chalcopyrite CuGaTe2 (I-42d): theory against experiment

### Hole mobility at 300 K
| source | value | notes |
|---|---|---|
| AMSET without the carriers' screening of phonons (r2SCAN's bands fitted to HSE06's, with spin-orbit coupling) | 295 cm²/(V s) | calculated |
| measured | 50 cm²/(V s) | 1e+18 carriers per cm³, 298 K, p-type |
| measured | 112 cm²/(V s) | 1e+18 carriers per cm³, 300 K |
| measured | 40 cm²/(V s) | chalcopyrite, p-type |

### Thermal expansion at 300 K
| source | value | notes |
|---|---|---|
| r2SCAN, quasi-harmonic to first order | 10.3 10⁻⁶/K | calculated |
| PET-OMAD-S (machine-learned potential) | 8.524 10⁻⁶/K | calculated |
| DFT-PBEsol | 8.19 10⁻⁶/K | calculated |
| DFT-r2SCAN | 9.593 10⁻⁶/K | calculated |
| measured | 6.9 10⁻⁶/K | chalcopyrite, 300 K |

### Transverse speed of sound
| source | value | notes |
|---|---|---|
| WC | 2.093 km/s | calculated |
| PET-MAD-S 1.6 (machine-learned potential) | 2.029 km/s | calculated |
| PET-OMAD-S (machine-learned potential) | 1.935 km/s | calculated |
| r2SCAN+rVV10 | 2.17 km/s | calculated |
| DFT-PBEsol | 2.102 km/s | calculated |
| DFT-r2SCAN | 2.179 km/s | calculated |
| r2SCAN, from the elastic constants | 2.19 km/s | calculated |
| r2SCAN+rVV10, from the elastic constants | 2.17 km/s | calculated |
| measured | 2.072 km/s | - |
| measured | 2.115 km/s | polycrystal, ultrasonic pulse-echo |

### Density
| source | value | notes |
|---|---|---|
| DFT-r2SCAN | 5.9 g/cm³ | calculated |
| DFT-PBEsol | 6.017 g/cm³ | calculated |
| r2SCAN+rVV10 | 5.99 g/cm³ | calculated |
| r2SCANh | 5.92 g/cm³ | calculated |
| DFT-HSE06 | 5.83 g/cm³ | calculated |
| HSEsol | 6.05 g/cm³ | calculated |
| HSE06+D3 | 6.15 g/cm³ | calculated |
| derived from the RPA on the volume (on r2SCAN's orbitals) | 5.94 g/cm³ | calculated |
| DFT-PBE | 5.708 g/cm³ | calculated |
| measured | 5.99 g/cm³ | chalcopyrite |
| measured | 5.95 g/cm³ | chalcopyrite, 298 K |

### Melting point
| source | value | notes |
|---|---|---|
| DFT-PBEsol | 843.6 K | calculated |
| measured | 1150 K | chalcopyrite |
| measured | 870 °C, or 1143 K | chalcopyrite |
| measured | 1140 K | chalcopyrite |

### Lattice constant c
| source | value | notes |
|---|---|---|
| DFT (LDA) | 11.83 Å | calculated |
| r2SCAN+D4 | 11.96 Å | calculated |
| rev-vdW-DF2 | 12.1 Å | calculated |
| DFT-r2SCAN | 12.02 Å | calculated |
| revPBE | 12.28 Å | calculated |
| DFT-PBE | 12.17 Å | calculated |
| rVV10 | 12.25 Å | calculated |
| r2SCAN0 | 11.95 Å | calculated |
| DFT-PBEsol | 11.96 Å | calculated |
| BLYP | 12.47 Å | calculated |
| DFT-HSE06 | 12.03 Å | calculated |
| optB86b-vdW | 12.08 Å | calculated |
| PBE0 | 12.01 Å | calculated |
| optB88-vdW | 12.16 Å | calculated |
| measured | 11.93 Å | chalcopyrite, 298 K |
| measured | 11.92 Å | chalcopyrite |

### Electronic dielectric constant
| source | value | notes |
|---|---|---|
| r2SCAN+rVV10 with independent particles and HSE06's gap | 10.15 | calculated |
| HSE06+D3 | 9.42 | calculated |
| r2SCAN+rVV10 shifted to the HSE06 gap | 10.2 | calculated |
| r2SCANh | 9.94 | calculated |
| DFT-r2SCAN | 11.68 | calculated |
| measured | 8 | 298 K, from refractive index squared |

### Lattice constant a
| source | value | notes |
|---|---|---|
| DFT-r2SCAN | 6.032 Å | calculated |
| rVV10 | 6.132 Å | calculated |
| DFT (LDA) | 5.92 Å | calculated |
| B3LYP | 6.178 Å | calculated |
| DFT-PBE | 6.094 Å | calculated |
| DFT-PBEsol | 5.988 Å | calculated |
| r2SCAN0 | 6.033 Å | calculated |
| RPBE | 6.174 Å | calculated |
| vdW-DF-cx | 6.018 Å | calculated |
| PBE0 | 6.059 Å | calculated |
| optB86b-vdW | 6.05 Å | calculated |
| HSE06+D3 | 5.957 Å | calculated |
| AM05 | 6.003 Å | calculated |
| DFT-HSE06 | 6.063 Å | calculated |
| measured | 6.012 Å | chalcopyrite, 298 K |

### Cohesive energy
| source | value | notes |
|---|---|---|
| the RPA on formation and cohesion (on PBEsol's orbitals) | 2.91 eV/atom | calculated |
| DFT-r2SCAN | 3.16 eV/atom | calculated |
| r2SCAN+rVV10 | 3.36 eV/atom | calculated |
| AFQMC on cohesion (with the RPA's size correction) | 3.206 eV/atom | calculated |
| DFT-PBE | 3.03 eV/atom | calculated |
| the RPA on formation and cohesion (on r2SCAN's orbitals) | 2.99 eV/atom | calculated |
| measured | 3.239 eV per atom | heat of atomization |

### Longitudinal speed of sound
| source | value | notes |
|---|---|---|
| DFT-r2SCAN | 3.943 km/s | calculated |
| r2SCAN, from the elastic constants | 3.95 km/s | calculated |
| DFT-PBEsol | 3.902 km/s | calculated |
| WC | 3.917 km/s | calculated |
| PET-MAD-S 1.6 (machine-learned potential) | 3.774 km/s | calculated |
| r2SCAN+rVV10, from the elastic constants | 3.99 km/s | calculated |
| r2SCAN+rVV10 | 3.99 km/s | calculated |
| PET-OMAD-S (machine-learned potential) | 3.724 km/s | calculated |
| measured | 3.98 km/s | roughly, by ultrasonic pulses |
| measured | 3.985 km/s | polycrystal, ultrasonic pulse-echo |
| measured | 3.817 km/s | - |